| formula | symmetry | system | theory | remark | result | expt. |
|---|---|---|---|---|---|---|
| MgZn3Bi2S | P4/mmm, tetragonal | - | LDA | - | density of states N(E) averaged over approximately E_F ± 0.2 eV 0.340 states/eV per atom | - |
| B2 RuAl | - | - | PET-OMAD-S (machine-learned potential) | - | volume per atom 13.2 Å^3/atom | volume = 13.39 Å³/atom (diffraction) |
| CuCl | P4_2/ncm, tetragonal | - | PBE+D3(BJ) | - | mass density 3.898 g/cm3; average nearest-neighbor distance ⟨d_NN⟩ 2.161 angstrom; a-axis lattice constant 3.864 angstrom; c lattice constant 11.29 angstrom; min. NN distance for Cu 2.161 angstrom | CuCl (nantokite, F-43m): density = 4.14 g/cm³ (measured specific gravity) |
| HoAuSn | F-43m | +1% biaxial strain in the (001) plane | MACE-MPA-0 (machine-learned potential) | - | energy difference ΔE with respect to the unstrained lattice 2.134 meV atom⁻¹; mean in-plane stress σ_∥ (positive = tensile) 1.355 GPa | - |
| TiSTe | P-6m2, hexagonal | - | PBE+D3(BJ) | - | density of states N(E) averaged over approximately E_F ± 0.2 eV 0.762 states/eV per atom; spin polarization near the Fermi level 25.00 %; highest spin moment of any atom 0.157 μB | - |
| h-BN | P6_3/mmc, hexagonal | - | LDA | - | volume per atom 8.7 Å^3/atom | volume = 9.04 Å³/atom (diffraction) |
| Ni | Fm-3m | -2.25% uniaxial strain along [110], other dimensions held | PBEsol | - | magnetic moment 0.65 μ_B/atom | unstrained Ni (Fm-3m): saturation moment per atom = 0.606 μB (extrapolated to 0 K) |
| Nb2Cu | P4/mmm, tetragonal | - | revPBE | doubtful: it includes the strain energy of another functional's geometry | formation energy from the elements 0.63 eV/atom | - |
| GeBiGa3Te7 | P3m1, trigonal | - | r2SCAN+rVV10 | - | calculated band gap 0.00 eV | - |
| Sn9Ge3O16 | C222 | - | WC | - | hole eff. mass (directional harmonic avg.) 1.246 m_0 | - |
| ordered In0.5Ga0.5N | Cm, monoclinic | +1.5% axial strain in the [010] direction | GFN1-xTB (tight binding) | - | volume per atom 15.0 Å^3/atom | - |
| ordered Mg0.4Cd0.2Zn0.4Se | Imm2, orthorhombic | - | MACE-MPA-0 (machine-learned potential) | - | compression modulus 48 GPa | - |
| cubic BaTiO3 | - | +3% axial strain in the [111] direction | LDA | - | energy difference ΔE with respect to the unstrained lattice 10.40 meV atom⁻¹; uniaxial stress (tension positive) 9.202 GPa | - |
| vacancy-ordered double perovskite Cs2SnI6 | - | (001) biaxial strain, ε = +1.5% | r2SCAN | - | volume per atom 46.7 Å^3/atom | unstrained Cs2SnI6 (Fm-3m): volume = 43.67 Å³/atom (293 K, diffraction) |
| Sc3GaC | Pm-3m | - | PBE | - | formation energy from the elements -0.70 eV/atom | - |
| ordered In0.5Ga0.5S | P-6m2, hexagonal | in the InGaSe2 lattice | PET-OMAD-S+D3(BJ) (machine-learned potential) | - | compression modulus 14 GPa | - |